Simulation summary

PBE+D3 gives Pb3C2Ge [Imm2, No. 44] a calculated band-gap energy of 0.00 eV.

RPBE gives body-centered cubic V (at 3 GPa) a cell volume per atom of 13.7 Å3/atom. Experiment gives V (Im-3m) at ambient pressure a volume of 13.85 Å³/atom (300 K, diffraction).

PBE+D3(BJ) predicts that Te-I (under uniaxial strain of -4.5% in the [1-100] direction) has an a-axis lattice constant of 4.184 Å, a unit-cell edge length c of 6.041 Å, a density of 6.740 g/cm^3, a mean nearest-neighbour (NN) spacing of 2.918 Å, a d_min(Te–first shell) of 2.918 Å and a longest Te–neighbour distance in the first coordination sphere of 2.929 Å. Experiment gives unstrained Te (P3121) a = 4.456, c = 5.921 Å (diffraction). Experiment gives unstrained Te (hexagonal-rhombohedral, metallic, P3121) a density of 6.24 g/cm³.

LDA predicts that an ultrathin sheet of Sn2Ge2P2IBr (remark: doubtful) has an ionisation energy of 5.50 eV.

PBE predicts that B6Sb [R-3m, No. 166] (remark: without LO-TO splitting) has a highest optical phonon frequency at Γ of 964 cm⁻¹.

GW (G₀W₀@PBE) predicts that Ge2SSe [P21/m] (-0.75% uniaxial strain along [010]) has a calculated band-gap energy of 1.23 eV. Experimentally, unstrained Ge2SSe (alloy, Pnma) has a band gap of 1.28 eV (optical absorption).

LDA gives Si3H [P-3m1, No. 164] ((0001)-plane biaxial strain: +1%) (remark: without LO-TO splitting) a highest optical phonon frequency at Γ of 2163 cm⁻¹.

PBEsol0 predicts that In2Ba3O3Se3 [Imm2, No. 44] has a calculated band-gap energy of 1.81 eV.

PBE+D3(BJ) gives InAuAlAs3 [Cm] a formation energy from the elements of 0.00 eV/atom.

rVV10 predicts that PtHfTe4 [P2/m, No. 10] has a formation energy from the elements of -0.45 eV/atom.

PBEsol predicts that SnSi3C4 [P-43m] has a B0 of 196 GPa.

PBEsol gives TaSiC2 [P3m1, No. 156] an electronic density of states near the Fermi level (within about 0.4 eV) of 0.218 states/eV per atom.

LDA gives Ti2ZrPb3O9 [Pmm2, No. 25] (remark: doubtful) an electron band mass of 1.01 mₑ.

PBE+U gives Rb2TlCrF6 [Fm-3m] a formation energy from the elements of -2.89 eV/atom.

PBE+U predicts that Fe11NaO17 [Cm, No. 8] has a largest local magnetic moment (spin contribution) of 4.270 μB.

MACE-MPA-0 (machine-learned potential) gives InCuAgCo3 [P3m1, No. 156] (remark: without LO-TO splitting) a highest optical phonon frequency at Γ of 216 cm⁻¹.

WC predicts that AgLi2Sb [Cmcm, No. 63] ((001)-plane biaxial strain: +2.4%) has a total energy per atom referenced to zero strain of 4.398 meV atom⁻¹ and a mean in-plane normal stress in the tension-positive convention of 1.402 GPa.

HSE06@PBE predicts that alpha-Ge3N4 (ε_biax = -2.4% in the (0001) plane, all other strains zero) has a calculated lowest direct band-gap energy E_dir of 4.349 eV.

PBE gives L1₁-ordered PtCu (remark: doubtful) an electronic density of states near the Fermi level (within about 0.2 eV) of 0.434 states/eV per atom.

PBE+D3(BJ) predicts that WMoS3Se [P3m1] (+3% biaxial strain in the (0001) plane, other dimensions held) (remark: doubtful) has a static dielectric constant ε0 of 13.0.

WC gives VCo2Al [Fm-3m] a total magnetic moment per atom of 0.50 μ_B/atom. In experiments on it, the saturation moment per atom is 0.412 μB (L2_1/B2, partial B2 disorder).

PET-OMat-S+D3(BJ) (machine-learned potential) predicts that Zr3Ge3N8 [Imm2, No. 44] has a lowest Γ-point phonon frequency excluding acoustic modes (imaginary reported as negative) of 93.80 cm⁻¹.

MACE-MPA-0 (machine-learned potential) gives ordered Si0.5Ge0.5 [R-3m, No. 166] (lattice parameters set to SiSn values) a B0 of 23 GPa.

PBE gives 21R-SiC [R3m] (-1.6% biaxial strain in the (0001) plane) a direction-averaged hole mass mh (harmonic mean) of 0.721 mₑ, a total energy per atom referenced to zero strain of 10.16 meV atom⁻¹ and a mean in-plane normal stress in the tension-positive convention of -9.908 GPa. Measurements on unstrained SiC (phase not stated) find a hole mass of 1 m_e (mean value).

r2SCAN predicts that RuCo3 [C2/m] has a total magnetic moment per atom of 1.65 μ_B/atom.

GFN1-xTB (tight binding) predicts that WPtS4 [P-6m2] (+1% biaxial strain in the (0001) plane) has an electronic density of states near the Fermi level (within about 0.2 eV) of 0.627 states/eV per atom, a total energy per atom referenced to zero strain of 0.710 meV atom⁻¹ and a mean in-plane normal stress in the tension-positive convention of 0.922 GPa.

HSE06@PBE predicts that BiTl3Se3 [R3m, No. 160] has a calculated band-gap energy of 1.44 eV.

SevenNet-0 (machine-learned potential) gives Nb4Ta2C3 [C2/m, No. 12] (ordered C2/m structure with 39% unlike-atom pairs) a relative energy taking the C2/m atomic ordering with 50% unlike-species pairs as zero of 1.715 meV atom⁻¹.

r2SCAN predicts that AuBr [Fm-3m, No. 225] has an electronic density of states near the Fermi level (within about 0.2 eV) of 0.291 states/eV per atom and an average Fermi velocity of 4.069 10⁵ m/s.

LDA predicts that rhombohedral graphite (C) (input structure in space group C2/m) has a Voigt–Reuss–Hill shear modulus of 117.0 GPa, an isotropic Young's modulus in the Voigt–Reuss–Hill (VRH) scheme of 281.8 GPa, a structural energy difference relative to the P63/mmc form of 0.16 meV atom⁻¹ and a ν_VRH of 0.204. Experimentally, C (diamond, Fd-3m) has a shear modulus of 535.7 GPa (isotropic polycrystal average), a Young's modulus of 1000 GPa and a Poisson's ratio of 0.07 (298 K).

GFN1-xTB (tight binding) gives zincblende InP a hardness (Vickers, empirical estimate) of 3.898 GPa, a polycrystalline longitudinal elastic wave velocity vl of 4.750 km s⁻¹, a polycrystalline shear wave velocity of 2.385 km s⁻¹ and a ΘD (elastic) of 266.5 K. When it is measured, the nanoindentation hardness is 5.1 GPa, the longitudinal speed of sound is 5.16 km/s, the transverse speed of sound is 3.1 km/s (zincblende, 300 K) and the Debye temperature is 425 K (quoted as acoustic-phonon Debye temperature, approximate).

r2SCAN predicts that marcasite FeS2 [Pnnm, No. 58] ((001)-plane biaxial strain: -2%) has a lowest Γ-point phonon frequency excluding acoustic modes (imaginary reported as negative) of 216.8 cm⁻¹.